monoclinic O12S3V2 (C2/c, monoclinic), at a temperature of 300 K | r2SCAN+U | lattice thermal conductivity 2.3 W/(m K) | isotopically pure lattice thermal conductivity 2.3 W/(m K) | lattice thermal conductivity in 100 nm grains 1.9 W/(m K) | lattice thermal diffusivity 1.0 mm²/s | heat capacity weighted anharmonic linewidth percent of frequency 2.4
KZn(CO3)F (P-6c2), at 300 K | r2SCAN | lattice thermal conductivity 1.6 W/(m K) | isotopically pure lattice thermal conductivity 1.6 W/(m K) | lattice thermal conductivity in 100 nm grains 1.5 W/(m K) | lattice thermal diffusivity 0.69 mm²/s | heat capacity weighted anharmonic linewidth percent of frequency 5.7
w-InN, at a temperature of 300 K | r2SCAN | lattice thermal conductivity 120 W/(m K) | isotopically pure lattice thermal conductivity 120 W/(m K) | lattice thermal conductivity in 100 nm grains 37 W/(m K) | lattice thermal diffusivity 56 mm²/s | isochoric heat capacity 2.07 MJ/(m³ K) | heat capacity weighted anharmonic linewidth percent of frequency 0.22 [observed: thermal conductivity 120 W/(m K) (295 K)]
tetragonal C16H6O10Ti2 (I4_122, tetragonal), at a temperature of 300 K | r2SCAN+rVV10 | lattice thermal conductivity (c) 2.1 W/(m K)
orthorhombic C2H6N4O4PRb (Fdd2, orthorhombic), at a temperature of 300 K | r2SCAN+rVV10 | lattice thermal conductivity 1.0 W/(m K) | isotopically pure lattice thermal conductivity 1.0 W/(m K) | heat capacity weighted anharmonic linewidth percent of frequency 3.4
ABW-type AlO4RbSi, at a temperature of 300 K | r2SCAN | lattice thermal conductivity (b) 2.2 W/(m K) | lattice thermal conductivity (c) 2.2 W/(m K)
orthorhombic Al2BaO4 (Ama2, orthorhombic), at a temperature of 300 K | r2SCAN | lattice thermal conductivity (a) 2.9 W/(m K) | lattice thermal conductivity (b) 1.7 W/(m K) | lattice thermal conductivity (c) 1.5 W/(m K)
Sr2MgMoO6 (I4/m), at 300 K | r2SCAN | lattice thermal conductivity (a) 2.0 W/(m K) | lattice thermal conductivity (b) 2.0 W/(m K) | lattice thermal conductivity (c) 2.3 W/(m K)
apatite-type BrO12Sr5V3, at a temperature of 300 K | r2SCAN | lattice thermal conductivity (c) 1.3 W/(m K)
monoclinic CaMoN3 (C2/m, monoclinic), at a temperature of 600 K | r2SCAN | lattice thermal conductivity 3.4 W/(m K) | isotopically pure lattice thermal conductivity 3.5 W/(m K) | lattice thermal conductivity in 100 nm grains 2.9 W/(m K) | lattice thermal diffusivity 1.3 mm²/s | heat capacity weighted anharmonic linewidth percent of frequency 4.8
O-form O5P2, at a temperature of 600 K | r2SCAN | lattice thermal conductivity 2.8 W/(m K) | isotopically pure lattice thermal conductivity 2.8 W/(m K) | lattice thermal conductivity in 100 nm grains 2.6 W/(m K) | lattice thermal diffusivity 1.0 mm²/s | heat capacity weighted anharmonic linewidth percent of frequency 2.6
triclinic B4CaF2O6 (P-1, triclinic), at a temperature of 300 K | r2SCAN | lattice thermal conductivity 2.4 W/(m K) | isotopically pure lattice thermal conductivity 2.5 W/(m K) | lattice thermal conductivity in 100 nm grains 2.2 W/(m K) | lattice thermal diffusivity 1.2 mm²/s | heat capacity weighted anharmonic linewidth percent of frequency 2.5
monoclinic BHO4Zn2 (P2_1, monoclinic), at a temperature of 300 K | r2SCAN | lattice thermal conductivity (a) 4.9 W/(m K) | lattice thermal conductivity (b) 6.9 W/(m K) | lattice thermal conductivity (c) 3.2 W/(m K)
monoclinic FeMgO12P4 (C2/c, monoclinic), at a temperature of 600 K | r2SCAN+U | lattice thermal conductivity 1.6 W/(m K) | isotopically pure lattice thermal conductivity 1.6 W/(m K) | lattice thermal diffusivity 0.56 mm²/s | heat capacity weighted anharmonic linewidth percent of frequency 3.9
Ge3N4 (I-43d), at 300 K | r2SCAN | lattice thermal conductivity 83 W/(m K) | lattice thermal conductivity in 100 nm grains 31 W/(m K) | lattice thermal diffusivity 34 mm²/s
tetragonal C8H4CuN4NiS4 (P4_2/mmc, tetragonal), at a temperature of 300 K | r2SCAN+rVV10 | lattice thermal conductivity 1.3 W/(m K) | isotopically pure lattice thermal conductivity 1.3 W/(m K) | lattice thermal conductivity in 100 nm grains 1.2 W/(m K) | lattice thermal diffusivity 1.0 mm²/s | heat capacity weighted anharmonic linewidth percent of frequency 2.2
monoclinic ClH2O6RbSe2Zn (P2/c, monoclinic), at a temperature of 300 K | r2SCAN | lattice thermal conductivity (b) 0.61 W/(m K)
triclinic Rb2Ni(H2P2O7)2·2H2O (P-1, triclinic), at a temperature of 300 K | r2SCAN+U | lattice thermal conductivity (a) 1.4 W/(m K) | lattice thermal conductivity (c) 1.4 W/(m K)
monoclinic FeGa2O12P3 (C2, monoclinic), at a temperature of 300 K | r2SCAN+U | lattice thermal conductivity (a) 3.0 W/(m K) | lattice thermal conductivity (b) 3.0 W/(m K) | lattice thermal conductivity (c) 4.6 W/(m K)
cubic Ca3Cr2O12Si3 (Ia-3d, cubic), at a temperature of 300 K | r2SCAN+U | lattice thermal conductivity 9.9 W/(m K) | isotopically pure lattice thermal conductivity 10 W/(m K) | lattice thermal conductivity in 100 nm grains 5.9 W/(m K) | lattice thermal diffusivity 3.8 mm²/s | isochoric heat capacity 2.60 MJ/(m³ K) | heat capacity weighted anharmonic linewidth percent of frequency 0.83
monoclinic B3Ga2Li2O9Rb (P2/c, monoclinic), at a temperature of 300 K | r2SCAN | lattice thermal conductivity (a) 2.2 W/(m K) | lattice thermal conductivity (b) 2.5 W/(m K) | lattice thermal conductivity (c) 1.9 W/(m K)
tetragonal CaO6Ta2 (P4_2/mnm, tetragonal), at a temperature of 300 K | r2SCAN | lattice thermal conductivity 4.0 W/(m K) | isotopically pure lattice thermal conductivity 4.0 W/(m K) | lattice thermal conductivity in 100 nm grains 3.4 W/(m K) | lattice thermal diffusivity 1.6 mm²/s | heat capacity weighted anharmonic linewidth percent of frequency 4.7
CoP2O6 (C2/c), at 300 K | r2SCAN+U | lattice thermal conductivity 2.2 W/(m K) | isotopically pure lattice thermal conductivity 2.2 W/(m K) | lattice thermal conductivity in 100 nm grains 1.8 W/(m K) | lattice thermal diffusivity 1.0 mm²/s | heat capacity weighted anharmonic linewidth percent of frequency 2.1
hexagonal C3CoN3Sr3 (P6_3/m, hexagonal), at a temperature of 300 K | r2SCAN | lattice thermal conductivity (a) 2.1 W/(m K) | lattice thermal conductivity (b) 2.1 W/(m K) | lattice thermal conductivity (c) 4.3 W/(m K)
orthorhombic B5CaF3O7 (Cmc2_1, orthorhombic), at a temperature of 600 K | r2SCAN | lattice thermal conductivity 1.8 W/(m K) | isotopically pure lattice thermal conductivity 1.9 W/(m K) | lattice thermal conductivity in 100 nm grains 1.8 W/(m K) | lattice thermal diffusivity 0.57 mm²/s | heat capacity weighted anharmonic linewidth percent of frequency 3.6
monoclinic AlB2BiO6 (C2, monoclinic), at a temperature of 300 K | r2SCAN | lattice thermal conductivity (a) 5.7 W/(m K) | lattice thermal conductivity (b) 1.9 W/(m K) | lattice thermal conductivity (c) 4.0 W/(m K)
tetragonal O2Si (I-42d, tetragonal), at a temperature of 600 K | r2SCAN | lattice thermal conductivity 8.0 W/(m K) | isotopically pure lattice thermal conductivity 8.0 W/(m K) | lattice thermal conductivity in 100 nm grains 7.3 W/(m K) | lattice thermal diffusivity 3.5 mm²/s | heat capacity weighted anharmonic linewidth percent of frequency 3.5
rhombohedral BCl2O3RbZn2 (R32, rhombohedral), at a temperature of 300 K | r2SCAN | lattice thermal conductivity (a) 1.6 W/(m K) | lattice thermal conductivity (b) 1.6 W/(m K) | lattice thermal conductivity (c) 0.86 W/(m K)
rhombohedral Fe2O4Si (R-3, rhombohedral), at a temperature of 600 K | r2SCAN+U | lattice thermal conductivity (a) 4.9 W/(m K) | lattice thermal conductivity (b) 4.9 W/(m K) | lattice thermal conductivity (c) 5.0 W/(m K)
rhombohedral InO8RbSe2 (R-3, rhombohedral), at a temperature of 300 K | r2SCAN | lattice thermal conductivity (a) 1.6 W/(m K) | lattice thermal conductivity (b) 1.6 W/(m K)
Tl3PO4 (P63), at 300 K | r2SCAN | lattice thermal conductivity (c) 1.2 W/(m K)
LiZn(CO3)(OH) (Pmn21), at 300 K | r2SCAN | lattice thermal conductivity (a) 9.8 W/(m K) | lattice thermal conductivity (b) 5.7 W/(m K) | lattice thermal conductivity (c) 4.5 W/(m K)